Formula & Symmetry & Case & Theory & Remark & Result & experiment \\
\hline
HfZr3C3N & R3m, rhombohedral & -0.8% (11-20) biaxial strain & DFT (PBEsol) & - & average volume per atom 12.3 Å3/atom & - \\
Re3Ir5 & Pmm2, orthorhombic & - & MACE-MPA-0 (machine-learned potential) & - & average volume per atom 14.6 Å3/atom & - \\
LaVAs2Cl2 & Pm & - & r2SCAN+rVV10 & doubtful: it includes the strain energy of another functional's geometry & formation energy -1.07 eV/atom & - \\
NaCrSe2 & R-3m, rhombohedral & (0001) in-plane biaxial strain of +3%, no out-of-plane cell relaxation & DFT-LDA & - & total magnetic moment per atom 0.75 Bohr magnetons per atom & unstrained NaCrSe2 (R-3m): saturation moment per atom 0.75 μB (single crystal, in a saturating field, 2 K, SQUID magnetometry) \\
LaYO3 & P3m1 & -1% biaxial strain in the (10-10) plane & DFT (PBEsol) & - & energy relative to the unstrained structure 1.096 meV/atom; mean in-plane stress σ∥ (positive = tensile) -1.090 GPa & - \\
AuS & F-43m, cubic & - & MACE-MPA-0 (machine-learned potential) & - & average volume per atom 22.9 Å3/atom & - \\
InGaPAs & P3m1, trigonal & -2.4% (0001) biaxial strain & revPBE & doubtful: the gap is so narrow that the bands may be crossed or inverted & calculated smallest direct gap 0.038 eV & - \\
2H-CuAlO2 & - & -4.5% [0001] uniaxial strain & CHGNet 0.3.0 (machine-learned potential) & without LO-TO splitting & highest phonon wavenumber at q = 0 (without LO–TO splitting) 814 cm-1 & unstrained CuAlO2 (delafossite 3R, R-3m): highest zone-centre phonon 773 cm⁻¹ (powder, 300 K, Raman spectroscopy) \\
Os & P63/mmc, hexagonal & - & DFT (PBEsol) & without LO-TO splitting & highest phonon wavenumber at q = 0 (without LO–TO splitting) 221 cm-1 & - \\
Mg3As2 & Pn-3m, cubic & +2.4% (001) biaxial strain & PET-OMat-S+D3(BJ) (machine-learned potential) & - & average volume per atom 23.7 Å3/atom & unstrained Mg3As2 (Pn-3m): volume 22.70 Å³/atom (diffraction) \\
SnSiO4 & I-4, tetragonal & - & MACE-MPA-0 (machine-learned potential) & - & formation energy -2.22 eV/atom & - \\
MnZnS2 & Cm, monoclinic & -0.5% (001) biaxial strain & RPBE & - & largest local spin magnetic moment μ_spin 4.030 Bohr magnetons & - \\